First-principles data

Q: What does HSE06+D3(BJ) give for Ge2STe3 in Cm?
A: The calculated minimum direct band gap is 0.639 eV.

Q: What does mTASK give for Al$_6$P$_2$AsSb$_3$ in P3m1, trigonal (constrained to the Ga$_6$P$_2$AsSb$_3$ lattice)?
A: The calculated minimum direct band gap is 1.854 eV.

Q: What does HSE06 give for B4N2AsP in Pm (at 4.5 GPa) (remark: doubtful)?
A: The calculated minimum direct band gap is 1.038 eV.

As measured, unstrained WS2 (3R, R3m) has a smallest direct gap of 2.06 eV (77 K, A exciton transition energy, exciton binding not added).
Q: What does LDA give for 3R-tungsten(IV) sulfide in R3m, rhombohedral (+1.2% (0001) biaxial strain)?
A: The calculated minimum direct band gap is 1.688 eV.

Task: estimate the HSE06 result for Ba$_2$SrCaSe$_4$ in P2/m, monoclinic (constrained to the Ba$_2$SrCaTe$_4$ lattice).
Answer: calculated minimum direct band gap 3.027 eV

Q: What does r²SCAN0 give for MgAg$_2$SnS$_4$ in P-42m, tetragonal?
A: The calculated minimum direct band gap is 2.626 eV.

Q: What does HSE06 give for RbNaMg$_2$P$_2$ in P4mm, tetragonal?
A: The calculated minimum direct band gap is 2.069 eV.

Q: What does PBEsol give for Ag2GaAlO4 in P-6m2?
A: The calculated minimum direct band gap is 2.086 eV.

Task: estimate the HSE06 result for LiScPtSn in F-43m, cubic (+3% biaxial strain parallel to (001), zero out-of-plane strain).
Answer: calculated minimum direct band gap 1.576 eV

Q: What does HSE06 give for TiSn$_2$S$_4$Se$_2$ in P-3m1, trigonal?
A: The calculated minimum direct band gap is 1.062 eV and the directional harmonic mean hole mass ⟨1/m$_h$*⟩⁻¹ is 0.429 m0.

Task: estimate the SOGGA11-X result for Al$_2$Se$_5$ in I4/m, tetragonal (-1% [100] uniaxial strain).
Answer: calculated minimum direct band gap 4.098 eV

Task: estimate the HSE06 result for ordered GeS$_{1.5}$Se$_{0.5}$ in Pm, monoclinic (constrained to the Hf$_2$S$_3$Se lattice).
Answer: calculated minimum direct band gap 1.150 eV

Task: estimate the vdW-DF-C09 result for Ag$_2$ScInS$_4$ in I-4, tetragonal (strained +2.4% in shear between [001] and [100]).
Answer: calculated minimum direct band gap 1.658 eV

Q: What does HSE06 give for PbBr2 in Pnma (on the lattice of PbCl2)?
A: The calculated minimum direct band gap is 4.045 eV.

Q: What does HSE06 give for rhombohedral BaBiO3 in R-3 (+1.12% shear strain between [1-100] and [0001]) (remark: doubtful: the cells may differ in a second way, such as a distortion that only some of them made, so their differences needn't come from the stated change)?
A: The calculated minimum direct band gap is 2.028 eV, the ΔE vs. the undeformed cell is -0.342 meV atom⁻¹ and the τ$_{shear}$ is 0.263 GPa.

Task: estimate the HSE06 result for Tl$_2$PdHgBr$_6$ in C2/m, monoclinic.
Answer: calculated minimum direct band gap 2.548 eV

Task: estimate the HISS result for AgBGeO$_4$ in I-4, tetragonal.
Answer: calculated minimum direct band gap 5.412 eV

Task: estimate the HSE06+D3 result for AgNCO in P2$_1$/m, monoclinic (+2% (001) biaxial strain).
Answer: calculated minimum direct band gap 4.604 eV

In experiments on unstrained AgAlSe2 (I-42d), the band gap is 2.7 eV (powder, diffuse reflectance).
Q: What does PBEsol give for chalcopyrite AgAlSe2 in I-42d (-1% uniaxial strain along [100])?
A: The calculated minimum direct band gap is 1.079 eV.

Task: estimate the LDA result for Sr₄SbPBr₂ in I4̄m2, tetragonal.
Answer: calculated minimum direct band gap 1.134 eV

Task: estimate the PBEsol result for K$_2$Sn$_2$PSb in P3m1, trigonal (constrained to the Rb$_2$Sn$_2$PSb lattice) (remark: doubtful: the gap is so narrow that the bands may be crossed or inverted).
Answer: calculated minimum direct band gap 0.103 eV

Task: estimate the HSEsol result for Cs2Te5 in C2/m.
Answer: calculated minimum direct band gap 1.249 eV

Q: What does HSE06 give for Zn$_2$Ge$_2$P$_3$Sb in C2, monoclinic (constrained to the Zn$_2$Ge$_2$P$_3$As lattice)?
A: The calculated minimum direct band gap is 1.467 eV.

Q: What does HSE06 give for ScGa2Al2N5 in R3m (-1% biaxial strain in the (0001) plane)?
A: The calculated minimum direct band gap is 3.865 eV, the ΔE vs. the undeformed cell is 3.148 meV atom⁻¹ and the average in-plane stress (tensile positive) is -4.433 GPa.

Task: estimate the HSE06 result for LuAgSSe in R-3m, rhombohedral (+3% biaxial strain parallel to (11-20), zero out-of-plane strain).
Answer: calculated minimum direct band gap 2.175 eV

Task: estimate the r2SCAN result for NaKPdC2 in P3m1.
Answer: calculated minimum direct band gap 1.334 eV

Q: What does PBEsol give for LiCuAl$_2$Se$_4$ in I-4, tetragonal?
A: The calculated minimum direct band gap is 1.693 eV.

Q: What does DSH give for CaSnF$_6$ in C2/m, monoclinic?
A: The calculated minimum direct band gap is 12.96 eV.

Task: estimate the DD-RSH-CAM result for MgGa2Se2Te2 in C2 (-1% biaxial strain in the (100) plane).
Answer: calculated minimum direct band gap 2.652 eV

Task: estimate the DD-RSH-CAM result for LuTaO4 in P2/c (+1.6% uniaxial strain along [010]).
Answer: calculated minimum direct band gap 7.439 eV

As measured, BaSrTa2N2O4 (alloy, Pm-3m) has a band gap of 1.95 eV (diffuse reflectance).
Q: What does r2SCAN give for BaSrTa$_2$N$_2$O$_4$ in I4mm, tetragonal?
A: The calculated minimum direct band gap is 1.844 eV.

Task: estimate the DD-RSH-CAM result for KLiCdO$_2$ in P3m1, trigonal.
Answer: calculated minimum direct band gap 3.917 eV